formula; space group; case; functional; remark; result; measured
lithium barium niobium oxide (Li₂BaNb₄O₈); #11; -; r2SCAN+rVV10; -; atomic volume 11.6 Å³ per atom; -
nickel chromium oxide (NiCr₂O₇); #88; -; r2SCAN+U; -; incompressibility 26 GPa; -
CsNaGd2S4; R-3m; -; r2SCAN+rVV10; -; incompressibility 48 GPa; -
titanium tantalum carbide (TiTaC₂); #123; -; DFT (r2SCAN); -; enthalpy of formation -0.90 eV/atom; -
MoBO3; R-3c; temperature: 300; r2SCAN+U; -; "Γ_4ph/Γ_total of heat-carrying phonons at 300 K (r2SCAN+U, BTE) 3.1 %; Λ50 (r2SCAN+U phonon BTE, 300 K) 94.1 nm"; -
bismuth tin sulfide (Bi₂Sn₂S₅); #164; -; r2SCAN+rVV10; -; "rigidity modulus 24 GPa; E 61 GPa"; -
rubidium hafnium oxide (Rb₂HfO₃); #4; -; r2SCAN0; -; enthalpy of formation -2.62 eV/atom; -
C3 Si1; #58; -; r2SCAN+rVV10; -; "spectral width of the transparent region above the lowest plasmon frequency 0.00 eV; width of the hyperbolic energy window 1.93 eV; CIELAB chroma 17; CIE L* 65; a* (+ red, − green) -2; yellowness (b*) 17"; -
sodium bismuth telluride (NaBiTe₂); #227; temperature: 300; Boltzmann equation in r2SCAN+rVV10; -; "average lattice thermal conductivity at 300 K from the Boltzmann transport equation with r2SCAN 1.19 W m⁻¹ K⁻¹; 300 K lattice thermal conductivity (LTC) in the lowest-κ direction from r2SCAN Boltzmann transport calculations 1.19 W m⁻¹ K⁻¹; max/min LTC anisotropy at 300 K (DFT-r2SCAN + BTE) 1.00; mean phonon Γ/ω at 300 K (r2SCAN BTE) 4.24 %"; NaBiTe2 (alloy, Fm-3m): thermal conductivity 0.64 W/(m K) (300 K)
intermetallic Li₂Cu₅Zn₅; #156; -; DFT (r2SCAN); -; "width of the hyperbolic energy window 0.00 eV; CIELAB chroma 26; CIE L* 91; a* (+ red, − green) 0.00; yellowness (b*) 26; minimum principal-axis plasma energy ħω_p,min 7.38 eV"; -
Cs3SrSiS4Br; P21/c; -; DFT (r2SCAN); -; net spin moment 0.00 Bohr magnetons per atom; -
Ca1 Ge1 Se2; #6; -; r2SCAN+rVV10; -; net spin moment 0.00 Bohr magnetons per atom; -
gadolinium yttrium carbide (GdYC₄); #65; -; r2SCAN, with independent particles; -; "imaginary refractive index k of the film at 193 nm 0.76; n (film, λ = 193 nm) 2.08"; -
KGa5N5H; P3m1; (0001) surface; DFT (r2SCAN); may be polar; surface energy σ 0.64 J/m^2; -
Ti5In3; P63/mcm; (10-10) surface; DFT (r2SCAN); -; surface energy σ 1.32 J/m^2; -
sillenite Bi₁₂GeO₂₀; -; -; r2SCAN with independent particles and HSE06's gap, at 589 nm; -; "birefringence Δn at 589 nm for a photon energy below the direct gap 0.000; real part of the refractive index at 589 nm (provided the direct gap exceeds the photon energy) 2.39"; -
Rh1 Se1 Si1; #14; -; r2SCAN+rVV10, without spin-orbit coupling, averaged at 300 K, over all directions; -; direction-averaged hole mass 0.34 m₀; -
Ag2PdPtS4; Pbam; -; DFT (r2SCAN); -; "rigidity modulus 24 GPa; E 66 GPa"; -
ordered Na₀.₅Li₁.₅BeF₄; #46; -; DFT (r2SCAN); without LO-TO splitting; highest Γ-point phonon frequency 928 cm^-1; -
magnesium lead oxide (Mg₃PbO); #221; (111) face; r2SCAN+rVV10; -; WF 4.06 eV; -
scandium nitride (Sc₈N₇); #225; -; DFT (r2SCAN); -; "ρ_calc 4.16 g/cm³; formation energy with respect to competing phases 14 meV atom⁻¹; cohesive energy of the solid 6.41 eV/atom; total DOS at the Fermi energy 0.18 per eV per atom"; -
molybdenum oxide (MoO₃); #185; -; Meep, on r2SCAN+U with the gap of HSE06; -; "extinction ratio of the wire grid at 248 nm 44.3 dB; transmission of the wire grid at 248 nm 32 %"; -
intermetallic Li₃Al; #221; (111) face; DFT (r2SCAN); -; surface energy σ 0.05 J/m^2; -
CaMg2P2; P-3m1; -; DFT (r2SCAN); -; enthalpy of formation -1.15 eV/atom; -